DFT results

HSE06+D3(BJ) run on C34H20F4O2 (P-1), under 1.5 GPa pressure finished: calculated band gap = 1.6 eV
HSE06 run on RuNi3SiGe (P-6m2) (remark: doubtful: it includes the strain energy of another functional's geometry) finished: energy of formation = -0.3 eV/atom
PBEsol run on La3LuSc2O9 (P3m1), -3% biaxial strain in the (0001) plane finished: mean electron mass = 1.74 m_e
PBEsol+SOC run on Cr2Pd3Pt5 (Pm), FM finished: density of states within about 0.2 eV of the Fermi level = 1.296 states/eV per atom, largest spin moment on one atom = 2.480 μB, largest orbital moment on one atom, in size = 0.083 μB
r²SCAN+D3(BJ) run on SeO2 (P42/mbc), +6.75% shear deformation between [110] and [001] finished: onset of strong absorption (10 per μm) = 4.406 eV, reflectance at 589 nm = 13.31 %, refractive index at 589 nm = 2.149, extinction coefficient at 589 nm = 0.000, refractive index at 193 nm = 1.945, extinction coefficient at 193 nm = 1.264; vs expt.: unstrained SeO2 (P42/mbc): refractive index 1.76 (at 589 nm)
r²SCAN+D3(BJ) run on C14H4O12 (P-1) finished: energy of formation = -0.2 eV/atom
AM05 run on CaPdSnGe (R3m), on the lattice of CaPdGaGe finished: calculated band gap = 0.0 eV
PBEsol run on Pb3MgS4 (Cmmm) finished: energy of formation = -0.7 eV/atom
r²SCAN+SOC run on LaFeSi (P4/nmm) finished: density of states within about 0.2 eV of the Fermi level = 0.918 states/eV per atom
LDA run on SrGa2As2 (R-3m) finished: energy of formation = -0.7 eV/atom
WC run on Ru2Co8In5Ga (I4/mmm) finished: net moment = 0.6 μB/atom
rigid-ion Morse (force field) run on SrZrO3 (Cmcm) finished: volume = 14 Å³/atom; vs expt.: SrZrO3 (Pnma): volume 13.79 Å³/atom (diffraction)
PET-MAD-S 1.6 (machine-learned potential) run on TaNi2B4 (Immm), under 1.5 GPa pressure finished: volume = 8 Å³/atom
N12 run on NaCaSb (F-43m) finished: mean electron mass = 0.55 m_e
PBEsol run on FePd5 (P4/mmm) finished: density of states within about 0.2 eV of the Fermi level = 1.306 states/eV per atom, spin polarisation near the Fermi level = -17.93 %, largest spin moment on one atom = 3.070 μB
MACE-MPA-0 (machine-learned potential) run on Mg2Al2O5 (P63/mmc) finished: shear modulus (Hill average) = 54.52 GPa, Young's modulus (Hill average) = 147.5 GPa, elastic constant C11 = 240.3 GPa, elastic constant C12 = 171.2 GPa, elastic constant C13 = 98.77 GPa, elastic constant C33 = 288.4 GPa
PBEsol run on TaNbCo4Mo2 (P-4m2), +1% biaxial strain parallel to (001) finished: volume = 13 Å³/atom
PBEsol run on Ca2CuF8 (C2/m), +3% biaxial strain in the (010) plane finished: calculated band gap = 0.0 eV
PBEsol run on CsGdS2 (P63/mmc) finished: energy of formation = -1.9 eV/atom
PBEsol run on PNi2GaO6 (R3) finished: elastic constant C13 = 125.1 GPa, elastic constant C33 = 311.4 GPa, elastic constant C44 = 64.76 GPa, largest spin moment on one atom = 1.462 μB, Poisson's ratio (Hill average) = 0.329, longitudinal speed of sound in a polycrystal = 7.338 km/s
PBEsol run on MnRu2PtNi4 (P4/mmm) finished: shear modulus (Hill average) = 113.3 GPa, Young's modulus (Hill average) = 294.8 GPa, elastic constant C11 = 353.3 GPa, elastic constant C12 = 194.4 GPa, elastic constant C13 = 200.8 GPa, elastic constant C33 = 324.2 GPa
MACE-MPA-0 (machine-learned potential) run on MnPdP (P4/nmm) finished: volume = 14 Å³/atom
rVV10 run on LaFe2CoC (P4/mmm) (remark: doubtful: the result may owe much to the strain of another method's geometry) finished: largest spin moment on one atom = 0.978 μB
OFR2 run on Au6Mn5 (Immm), at 16 GPa finished: density of states within about 0.4 eV of the Fermi level = 0.492 states/eV per atom, spin polarisation near the Fermi level = 5.43 %, largest spin moment on one atom = 3.705 μB
PET-OMat-S (machine-learned potential) run on Mg2MnSe3 (Imm2), at 2 GPa finished: volume = 25 Å³/atom
TPSS run on CsKCa2As2 (P4mm) finished: onset of strong absorption (10 per μm) = 2.264 eV, reflectance at 589 nm = 28.39 %, refractive index at 589 nm = 3.253, extinction coefficient at 589 nm = 0.285, refractive index at 193 nm = 1.137, extinction coefficient at 193 nm = 1.179
LDA run on Ti5In4Ga (P4/mmm) finished: density of states within about 0.2 eV of the Fermi level = 0.872 states/eV per atom
HSE06 run on Cu4CdHgI8 (Amm2) finished: calculated band gap = 2.1 eV
PBEsol run on NbWRu2Ni4Si10 (C2) finished: density of states within about 0.4 eV of the Fermi level = 0.291 states/eV per atom
r2SCAN run on SrCaPt2O6 (C2/m) finished: mean electron mass = 1.14 m_e
PBEsol run on scheelite-type CaMoO4 (I41/a), +2% biaxial strain in the (001) plane finished: volume = 13 Å³/atom; vs expt.: unstrained CaMoO4 (I41/a): volume 12.98 Å³/atom (diffraction)
rev-vdW-DF2 run on Ge2SnC2 (Imm2) finished: energy of formation = 0.7 eV/atom